Calculated properties

Within r2SCAN+rVV10, L10 NbIr is found to have a mean atomic volume of 15.7 Å³ per atom. In the lab, NbIr (P4/mmm) shows a volume of 15.68 Å³/atom (diffraction).

Within HSE06, A15 Mo3Ga in Pm-3n is found to have a mean atomic volume of 14.8 Å³ per atom. When Mo3Ga (Pm-3n) is measured, the volume is 15.06 Å³/atom (40 K, diffraction).

Within r2SCAN0, Hg3AsS4Cl in P63mc is found to have a mean atomic volume of 25.0 Å³ per atom.

Within LDA, foordite tin niobate is found to have a mean atomic volume of 12.5 Å³ per atom. In the lab, it shows a volume of 12.87 Å³/atom (diffraction).

thallium selenoiodide in P4/mnc was studied in BLYP (remark: it relaxed far from the starting structure), where its mean atomic volume equals 50.7 Å³ per atom. As measured, Tl6SeI4 (P4/mnc) has a volume of 37.04 Å³/atom (diffraction).

Rb3Ti3O(PO4)3(P2O7) in Pca21 was studied in PBE0, where its mean atomic volume equals 13.9 Å³ per atom.

L12-ordered CoPt3 was studied in r2SCAN0, where its mean atomic volume equals 14.6 Å³ per atom. Experimentally, it has a volume of 14.06 Å³/atom (diffraction).

Within rev-vdW-DF2, β-lithium aluminide is found to have a mean atomic volume of 15.9 Å³ per atom.

Within revPBE+D3, SbSeI in Pnma is found to have a mean atomic volume of 29.7 Å³ per atom. In experiments on it, the volume is 31.15 Å³/atom (diffraction).

Within SCAN, ErPdBi in F-43m is found to have a mean atomic volume of 23.8 Å³ per atom.

Within MACE-MPA-0 (a learned potential that was trained on PBE), at its own relaxed structure and not DFT's, Th7Rh3 in P63mc is found to have a mean atomic volume of 27.2 Å³ per atom. In experiments on it, the volume is 27.40 Å³/atom (diffraction).

Within LAK, Cs2MgGe3Se8 in P212121 is found to have a mean atomic volume of 33.1 Å³ per atom. Measurements on it find a volume of 30.95 Å³/atom (293 K, diffraction).

potassium disilicate in Cc was studied in PBE, where its mean atomic volume equals 16.1 Å³ per atom. When it is measured, the volume is 15.15 Å³/atom (150 K, diffraction).

Within vdW-DF-cx, calomel (mercury(I) chloride) is found to have a mean atomic volume of 27.1 Å³ per atom. Measurements on HgCl (I4/mmm) find a volume of 27.35 Å³/atom (diffraction).

Within r2SCANh, rutile (titanium dioxide) is found to have a mean atomic volume of 10.3 Å³ per atom. As measured, it has a volume of 10.40 Å³/atom (diffraction).

Within optB88-vdW, B1 lanthanum antimonide is found to have a mean atomic volume of 34.9 Å³ per atom. Experimentally, it has a volume of 34.35 Å³/atom (diffraction).